DFT results

* Ti3CuAl2 (#6): hybrid DFT (HSE06) calculated band gap E_g 0.00 eV
* Nb2W4Mo3 (#164): hybrid DFT (HSE06) calculated band gap E_g 0.00 eV
* V3Re (P4/mmm): hybrid DFT (HSE06) calculated band gap E_g 0.00 eV [experimental value: V3Re (A15, Pm-3n): band gap = 0 eV (a metal, no gap)]
* Cs2TaOCl5 (#107): DFT (LDA) calculated band gap E_g 2.57 eV
* V4C2PS (P-6m2): HSEsol calculated band gap E_g 0.00 eV
* In2Al4P5As (#156): DFT (LDA) calculated band gap E_g 1.11 eV
* ordered GaAs0.6Sb0.4 (#160): DFT (r2SCAN) calculated band gap E_g 0.00 eV [experimental value: GaAs0.6Sb0.4 (alloy, F-43m): band gap = 0.95 eV (298 K, E0 transition; flash-evaporated films and bulk samples, optical measurement)]
* Te4As3PI4 (P3m1), +0.8% uniaxial strain along [1-100]: rVV10 calculated band gap E_g 0.81 eV
* KIrS2 (#160): evGW0@PBEsol calculated band gap E_g 2.00 eV
* Al4N3P (#215), +2.25% (001) biaxial strain, out-of-plane dimension fixed: vdW-DF-cx calculated band gap E_g 0.00 eV
* ordered Sc0.4Ga0.6N (#44): TASK calculated band gap E_g 3.50 eV
* Ba4O3 (#215), +1.2% (111) biaxial strain: hybrid DFT (HSE06) calculated band gap E_g 0.43 eV
* Ba2MgS2Br2 (#139), +2% (100) biaxial strain, out-of-plane dimension fixed: DFT (r2SCAN) calculated band gap E_g 2.91 eV
* In2H2IBr3 (P3m1), on the lattice of Sc2H2IBr3: HISS calculated band gap E_g 0.00 eV
* La2Sc3P4As (#44), +2.4% (010) biaxial strain, out-of-plane dimension fixed: hybrid DFT (HSE06) calculated band gap E_g 0.00 eV
* SrNiZnAl2 (#107), cell parameters taken from SrPtZnAl2: hybrid DFT (HSE06) calculated band gap E_g 0.00 eV
* BaSrCaFeO6 (#216): hybrid DFT (HSE06) calculated band gap E_g 0.00 eV
* Cd6S3SeTe2 (P3m1): hybrid DFT (HSE06) calculated band gap E_g 0.73 eV
* baddeleyite-type NbNO (#14), +0.5% (010) biaxial strain: DSH calculated band gap E_g 2.97 eV [experimental value: NbNO (P21/c): optical gap = 2.1 eV (at an unstated temperature, on a film)]
* LuNbO4 (#12): DD-RSH-CAM calculated band gap E_g 6.36 eV
* Ga2BAs3 (I-4m2): WC calculated band gap E_g 0.69 eV
* Al4Se3SH4 (#1): r²SCAN+D3(BJ) calculated band gap E_g 2.21 eV
* BaTaNbF6 (#149): hybrid DFT (HSE06) calculated band gap E_g 0.45 eV
* YWN3 (#161): hybrid DFT (HSE06) calculated band gap E_g 2.51 eV